First-principles data

## NbO$_8$Ti$_2$V [P1, #1]
PET-OMat-S (machine-learned potential) results
bulk modulus: 160 GPa

## ordered Sn$_{0.375}$Si$_{0.625}$ [Pm, #6]
DFT-PBE results
bulk modulus: 62 GPa

## HfPtS$_2$Se$_2$ [Pm, #6]
rev-vdW-DF2 results
bulk modulus: 38 GPa

## IrO$_8$V$_3$ [P2/m, #10]
PET-OMat-S (machine-learned potential) results
remark: doubtful: it relaxed to a cell whose proportions differ from the given one's by over 8%
bulk modulus: 222 GPa

## tritin tetranitride [I-43d, #220]
DFT-r2SCAN results
bulk modulus: 92 GPa
observed: Sn3N4 (Fd-3m): bulk modulus 158 GPa (powder, high-pressure X-ray diffraction in argon)

## La$_5$O$_{14}$Ta$_2$Y [C2/m, #12]
MACE-MPA-0 (machine-learned potential) results
bulk modulus: 126 GPa

## GeSi$_3$Sn$_2$ [Imm2, #44]
MACE-MPA-0 (machine-learned potential) results
bulk modulus: 66 GPa

## Mo$_3$NbTaTi [Cmm2, #35]
PET-OMat-S (machine-learned potential) results
bulk modulus: 198 GPa

## KNa3Te2 [P-4m2]
DFT-PBE results
bulk modulus: 17 GPa

## CHf$_3$NZr [Amm2, #38]
DFT-PBEsol results
bulk modulus: 194 GPa

## Ga$_3$O$_6$Y [R3, #146]
DFT-PBE results
bulk modulus: 160 GPa

## Ge$_2$HfSi$_6$Ti$_2$Zr [C2, #5]
PET-OMat-S (machine-learned potential) results
bulk modulus: 124 GPa

## AlAs$_3$Ga$_2$ [Cc, #9]
MACE-MPA-0 (machine-learned potential) results
bulk modulus: 72 GPa

## ordered Mg$_{0.5}$Zn$_{0.5}$Se [R3m, #160]
DFT-PBEsol results
bulk modulus: 55 GPa

## rock-salt GaAs [Fm-3m]
GFN1-xTB (tight binding) results
bulk modulus: 70 GPa
observed: GaAs (F-43m): bulk modulus 74.8 GPa

## ordered Al$_{0.75}$Ga$_{0.25}$As [Pm-3m, #221]
DFT-PBEsol results
bulk modulus: 87 GPa

## ClF$_{12}$I$_3$ [Cm, #8]
PET-MAD-S 1.6+D3(BJ) (machine-learned potential) results
bulk modulus: 20 GPa

## HfK$_2$Li$_2$N$_4$Ti [I-42m, #121]
PET-OMat-S (machine-learned potential) results
bulk modulus: 61 GPa

## GeSiW [I4mm, #107]
PET-OMat-S (machine-learned potential) results
bulk modulus: 189 GPa

## Al$_2$GaIn$_9$Se$_9$Te$_3$ [P31m, #157]
PET-MAD-S 1.6+D3(BJ) (machine-learned potential) results
bulk modulus: 28 GPa

## FePbPdSn$_3$ [C2, #5]
SevenNet-0 (machine-learned potential) results
bulk modulus: 68 GPa

## Hg4TeSe3 [P-43m]
PET-OMat-S+D3(BJ) (machine-learned potential) results
bulk modulus: 43 GPa

## cubic aluminum monophosphide
GFN1-xTB (tight binding) results
bulk modulus: 66 GPa
observed: bulk modulus 95 GPa

## Mo$_2$N$_6$Ta$_3$W [P3, #143]
PET-OMat-S (machine-learned potential) results
bulk modulus: 328 GPa

## CdMg$_2$O$_3$SZn [Pm, #6]
DFT-PBEsol results
bulk modulus: 99 GPa

## Ge3Si3N8 [Cc]
MACE-MPA-0+D3(BJ) (machine-learned potential) results
bulk modulus: 193 GPa

## ordered InSe$_{0.75}$S$_{0.25}$ [R3m, #160]
PBE+D3(BJ) results
bulk modulus: 28 GPa

## ScInAlBP4 [Cm]
DFT-r2SCAN results
bulk modulus: 72 GPa

## B6AsN5 [P31m]
DFT-PBEsol results
bulk modulus: 305 GPa

## Br$_2$CsI$_2$K$_3$ [I4/mmm, #139]
PET-OMat-S+D3(BJ) (machine-learned potential) results
bulk modulus: 13 GPa

## Y4P3S [Pm-3m]
SevenNet-0 (machine-learned potential) results
bulk modulus: 92 GPa

## AlAsGaP [I2$_1$2$_1$2$_1$, #24]
GFN1-xTB (tight binding) results
bulk modulus: 65 GPa